| Compound | Symmetry | System | experimental value | Theory | Remark | Result |
|---|---|---|---|---|---|---|
| CsRbCa2Bi2 | P4mm | - | - | DFT-r2SCAN | - | average volume per atom 44.5 Å³ per atom |
| Zn2SnGeO6 | R3 | - | - | vdW-DF | doubtful | hole eff. mass (directional harmonic avg.) 3.579 mₑ |
| orthorhombic Sn3Cu7Ni2 | No. 44 | - | - | HISS | - | theoretical E_gap 0.00 eV |
| Sr2Bi2O7 | C2/m | - | - | PET-OMat-S (machine-learned potential) | - | polycrystalline shear modulus in the Voigt-Reuss-Hill approximation 18.42 GPa; modulus of elasticity (Hill average) 50.21 GPa; Voigt-Reuss-Hill Poisson ratio ν_VRH 0.363; v_L (polycrystal) 4.038 km s⁻¹; isotropic aggregate V_S 1.872 km s⁻¹; θ_D^el 230.3 K |
| CsCl-type SrS | - | - | SrS (Fm-3m): volume = 27.26 Å³/atom (diffraction) | SevenNet-l3i5 (machine-learned potential) | - | average volume per atom 24.6 Å³ per atom |
| monoclinic Mo3NbTiTa | No. 11 | - | - | DFT-r2SCAN | - | density 10.22 g/cc; average nearest-neighbor distance ⟨d_NN⟩ 2.728 Å; a-axis length 6.473 Å; b lattice parameter 3.200 Å; c lattice constant 10.04 Å; lattice angle β of the conventional cell 107.7 deg |
| orthorhombic Co2Pt3 | No. 65 | - | - | DFT-PBEsol | - | v_L (polycrystal) 4.696 km s⁻¹; isotropic aggregate V_S 2.316 km s⁻¹; θ_D^el 325.5 K |
| rhombohedral AuNi | No. 166 | on the lattice of PdAu | - | DFT-r2SCAN | - | average nearest-neighbor distance ⟨d_NN⟩ 2.830 Å; average of the 12 shortest interatomic distances from the Ni site 2.843 Å |
| orthorhombic AlCuNi | No. 74 | at 6 GPa | - | DFT (LDA) | - | average volume per atom 11.5 Å³ per atom |
| monoclinic GaAuNa2F6 | No. 12 | -0.5% biaxial strain in the (100) plane | - | DFT-HSE06 | - | maximum first-shell Na–neighbour separation r_max 2.448 Å; ε_zz (z normal to the (100) plane) 0.255 % |
| tetragonal Pd5MnAl4 | No. 123 | - | - | DFT-r2SCAN | not the ground state | density 8.023 g/cc; average nearest-neighbor distance ⟨d_NN⟩ 2.631 Å; a-axis length 3.048 Å; c lattice constant 15.48 Å; average Al-site bond length (first coordination sphere) 2.798 Å |
| tetragonal AgCo2Ta2 | No. 127 | - | - | PET-OMat-S (machine-learned potential) | without LO-TO splitting | ω_max(Γ) 286 cm^-1 |
| Nb4Se3S5 | Cm | Cm order with 58% unlike pairs | - | DFT-r2SCAN | - | theoretical E_gap 0.00 eV |
| tetragonal Al2Ni5Co | No. 139 | - | - | DFT-r2SCAN | - | net spin moment 0.37 μB/atom |
| rhombohedral Sn3CuAu3 | No. 148 | - | - | DFT-PBEsol | - | average volume per atom 21.4 Å³ per atom |
| monoclinic SnNb2Te6 | No. 12 | - | - | HSE12s+SOC | - | D(E) averaged from about 0.2 eV below to about 0.2 eV above E_F 0.413 states/eV per atom |
| In3Al2P2N2As | Pm | - | - | DFT-PBEsol | - | average volume per atom 19.3 Å³ per atom |
| Ti5Ru6 | Immm | -2% biaxial strain in the (100) plane | - | WC | - | theoretical E_gap 0.00 eV |
| rhombohedral OsSrF6 | No. 166 | - | - | DFT-HSE06 | - | effective mass of electrons 5.67 mₑ |
| monoclinic C6H5NS3 | No. 11 | at 1 GPa | - | rVV10 | - | average volume per atom 12.0 Å³ per atom |
| trigonal AlGa5N3As3 | No. 156 | -2.4% biaxial strain in the (0001) plane | - | BEEF-vdW | - | D(E) averaged from about 0.4 eV below to about 0.4 eV above E_F 0.131 states/eV per atom |
| orthorhombic Ni3Ag3Co2 | No. 38 | - | - | DFT (LDA) | doubtful: it includes the strain energy of another functional's geometry | formation energy from the elements 0.24 eV atom⁻¹ |
| cubic Ni3Ta | No. 221 | on the lattice of TaRh3 | - | DFT-r2SCAN | - | net spin moment 0.24 μB/atom |
| tetragonal Fe5ZrSc4 | No. 123 | - | - | MS-PBEl | doubtful: it includes the strain energy of another functional's geometry | formation energy from the elements 0.00 eV atom⁻¹ |